F5HgRb2 [P4/mmm] by DFT-PBEsol => V/N 20.9 Å3/atom
CoRu7 [Fm-3m] by MACE-MPA-0 (machine-learned potential) (remark: without LO-TO splitting) => top zone-centre optical mode 159 cm⁻¹
NiAs-type AsTi [P63/mmc], under +3% shear between [11-20] and [1-100] by rMS-RPBEl => density of electronic states g(E) within roughly 0.2 eV on either side of the Fermi level 0.756 states/eV per atom, mean Fermi speed 3.162 10⁵ m/s, ΔE vs. the undeformed cell 2.579 meV/atom, shear stress σs 1.554 GPa
BiTaZn [I4/mmm] by PET-OMat-S (machine-learned potential) => elastic stiffness c44 38.11 GPa, Voigt-Reuss-Hill Poisson ratio ν_VRH 0.303, longitudinal sound speed in the polycrystalline material 3.197 km/s, vt (polycrystal) 1.699 km/s, θD^el 204.1 K
CoPt2NiAl4 [Cmmm] by DFT-r2SCAN => volumetric mass density 9.871 g cm⁻³, nearest-neighbor distance averaged over all atoms 2.522 angstrom, lattice parameter a 6.059 angstrom, cell length b 12.01 angstrom, unit-cell parameter c 2.846 angstrom, average Co-site bond length (14 nearest neighbors) 2.685 angstrom
Ag2TeS3 [Cc] by PET-OMAD-S (machine-learned potential) => V/N 22.2 Å3/atom; vs observed: volume 22.90 Å³/atom (diffraction)
AlCu3Zn2 [Cmmm] by DFT-PBEsol => bulk elastic modulus 137 GPa
Hf2N2S [Immm], -2.4% uniaxial strain parallel to [010] by HSE06+BSE => lowest direct exciton binding energy 0.249 eV, energy of the lowest optically active exciton 2.948 eV, RI at 589 nm (incl. excitons) 2.873
GaInSSe [P63mc] by rVV10 => V/N 26.5 Å3/atom
NbRu2Ti [P4/mmm], under +3.6% shear between [100] and [001] by revTPSS => density of electronic states g(E) within roughly 0.2 eV on either side of the Fermi level 0.976 states/eV per atom, mean Fermi speed 3.293 10⁵ m/s, ΔE vs. the undeformed cell 6.249 meV/atom, shear stress σs 3.583 GPa
S5SnTeZr2 [P1] by rVV10 => bulk elastic modulus 31 GPa
YTlSSe [P-6m2], -1.2% uniaxial strain along [0001] by DFT-r2SCAN (remark: without LO-TO splitting) => top zone-centre optical mode 285 cm⁻¹
CdTe6Zn5 [P31m] by r2SCAN+D3(BJ)-ATM+SOC => formation energy from the elements -0.52 eV atom⁻¹
Cu2AlInSe4 [I-4] by DFT-PBEsol => formation energy from the elements -0.50 eV atom⁻¹
RuCu3 [Pm-3m] by DFT-PBEsol => computed VBM–CBM gap 0.00 eV
Al2MoZn [I-4m2] by SevenNet-0 (machine-learned potential) (remark: without LO-TO splitting) => top zone-centre optical mode 276 cm⁻¹
Co3CuNbTa [R3m] by SG4 => lowest zone-centre optic mode frequency (negative when imaginary) -81.24 cm⁻¹
InNi2Y [R-3m] by r2SCAN-L => V/N 18.0 Å3/atom
La3YSc4Sb4 [I4mm], +1.8% shear strain between [001] and [100] by PET-MAD-S 1.6 (machine-learned potential) => ΔE vs. the undeformed cell 0.776 meV/atom, shear stress σs 0.492 GPa
CdMg3O4 [P-6m2] by DFT-r2SCAN => V/N 12.4 Å3/atom
AlAs4BGa2 [P-42m] by DFT-r2SCAN => formation energy from the elements -0.29 eV atom⁻¹
HfN3Ti2 [Immm], at the lattice parameters of Ti2NbN3 by DFT-r2SCAN => density of electronic states g(E) within roughly 0.2 eV on either side of the Fermi level 0.387 states/eV per atom, orientationally averaged unscreened plasma frequency 7.250 eV, product of resistivity and electron mean free path, averaged over directions 7.102 10⁻¹⁶ Ω m²
ScPtNi2 [P4/mmm], at 10 GPa by HSE12 => net magnetic moment μ 0.26 μB/atom
GeSi2 [P-3m1], under biaxial strain of -1.5% in the (0001) plane by DFT-PBEsol => V/N 20.3 Å3/atom
AgAl6CuTi4 [C2/m] by DFT-PBEsol => bulk elastic modulus 121 GPa
Al3Co3Li3NbV2 [Imm2] by PET-OMat-S+D3(BJ) (machine-learned potential) => formation energy from the elements -0.33 eV atom⁻¹
Bi3In4S4Sb [P1] by rVV10 => V/N 30.5 Å3/atom
AuGaHf [F-43m], (001)-plane biaxial strain: +3%, cell clamped out of plane by DFT-r2SCAN => ΔE vs. the undeformed cell 30.79 meV/atom, average in-plane stress (σxx + σyy)/2 (tensile > 0) 7.767 GPa
Bi2LaMgNi2 [P-3m1] by DFT-PBEsol => lowest zone-centre optic mode frequency (negative when imaginary) 57.37 cm⁻¹
I6NaRb2Tl [R-3] by DFT-r2SCAN => lowest zone-centre optic mode frequency (negative when imaginary) 15.44 cm⁻¹
BrCaO6Rh [P312] by AM05 => V/N 12.5 Å3/atom
BiLiO6Ti2 [Pmm2] by TASK (remark: doubtful) => me* 1.48 m0